Computed values

Q: What does vdW-DF-cx give for Au₃Al (space group P4/mmm)?
A: The V/N is 17 Å^3/atom.

Q: What does DFT-r2SCAN give for Rb2SnCl2Br4 (space group C2/m)?
A: The computed Eg is 2.0 eV.

Q: What does DFT-r2SCAN give for Pt2AuCu5 (space group I4/mmm)?
A: The ρ(300 K) is 3 μΩ-cm.

Q: What does r²SCAN+rVV10 give for Ni3In2Se2 (space group R-3m) (-1.5% biaxial strain in the (11-20) plane)?
A: The V/N is 17 Å^3/atom.

Q: What does DFT-PBEsol give for YInGa₂N₄ (space group P3m1)?
A: The CBM effective mass is 0.13 m₀.

Task: estimate the DFT-r2SCAN result for SnSi4 (space group C2/m).
Answer: V/N 23 Å^3/atom

Task: estimate the DFT-r2SCAN result for CdHgZn₂S₄ (space group Cm) (remark: without LO-TO splitting).
Answer: maximum zone-center phonon frequency (no LO-TO splitting) 317 cm⁻¹

Task: estimate the DFT-PBEsol result for TlCoCl3 (space group P63/mmc) (-2.4% biaxial strain in the (10-10) plane).
Answer: cell parameter along the c axis 5.555 Å, crystal density 5.590 g/cm³, mean nearest-neighbour distance 2.552 Å, shortest center-to-vertex distance in the Co coordination polyhedron 2.356 Å, d_max from Co to its first coordination shell 2.385 Å and out-of-plane strain ε⊥ for the (10-10) orientation 1.902 %
Experiment gives unstrained TlCoCl3 (P63/mmc) a = 6.907, c = 5.981 Å (X-ray powder photographs).

Task: estimate the DFT-HSE06 result for La5Ta2O12 (space group C2/m) (remark: doubtful: a missing or small moment may come from starting with too little spin, or none).
Answer: computed Eg 0.0 eV

Task: estimate the DFT-HSE06 result for CrTiCN (space group R3m) (at 7.5 GPa).
Answer: electronic density of states near the Fermi level (within about 0.2 eV) 0.135 states/eV per atom, spin polarization near the Fermi level 39.19 % and largest atomic spin magnetic moment 2.532 μB

Q: What does DFT (LDA) give for Ti₃NbRu (space group R3m)?
A: The V/N is 15 Å^3/atom.

Q: What does PET-OMAD-S+D3(BJ) (machine-learned potential) give for H₃F₂ (space group P1) (at 3 GPa)?
A: The lowest optical phonon frequency at Γ (imaginary shown as negative) is 52.73 cm⁻¹.